Formula & Symmetry & System & Theory & Remark & Result & experiment \\
\hline
K3Rb3H4Cl2 & C2 & - & hybrid DFT (HSE06) & doubtful & hole effective mass (harmonic mean over directions) 2.549 m_0 & - \\
Al3Cu4 & I4/mmm & -1% uniaxial strain along [001] & DFT (r2SCAN) & doubtful: two programs disagree under PBEsol & stress along the uniaxial loading direction (positive for tension) -1.293 GPa & - \\
A15 Ta3Au & - & - & vdW-DF-cx & - & volume per atom 17.5 Å³/atom & volume 17.78 Å³/atom (diffraction) \\
TeAsI & P21/m & under biaxial strain of +1.2% in the (100) plane & HSE06+D3 & - & first-shell As bond distance (max.) 3.221 angstrom; strain component in the direction normal to (100) -1.343 % & - \\
Hf3AlN2 & Immm & - & PET-OMAD-S (machine-learned potential) & - & E_form -0.97 eV per atom & - \\
LiNbO3-type MgTiO3 & - & under biaxial strain of -1% in the (0001) plane & DD-RSH-CAM & - & calculated E_gap 6.66 eV & unstrained MgTiO3 (R-3): band gap 3.7 eV (298 K) \\
TiCo7 & P-6m2 & - & PET-OMat-S (machine-learned potential) & without LO-TO splitting & maximum zone-center phonon frequency (no LO-TO splitting) 288 cm-1 & - \\
BiTe & P63/mmc & - & PET-OMAD-S (machine-learned potential) & - & volume per atom 31.6 Å³/atom & BiTe (P-3m1): volume 33.89 Å³/atom (diffraction) \\
CrS & P63/mmc & - & DFT (r2SCAN) & not the ground state & isotropic aggregate VS 2.408 km s⁻¹; elastic Debye temperature θD 316.1 K & - \\
Pb4GeSi7 & P3m1 & - & PET-OMat-S (machine-learned potential) & - & incompressibility 45 GPa & - \\
PbHfS3 & R-3 & - & BLYP & - & calculated E_gap 1.26 eV & - \\
PuIr3B2 & P6/mmm & under biaxial strain of +2.4% in the (0001) plane & DFT (r2SCAN) & doubtful; without LO-TO splitting & maximum zone-center phonon frequency (no LO-TO splitting) 643 cm-1 & - \\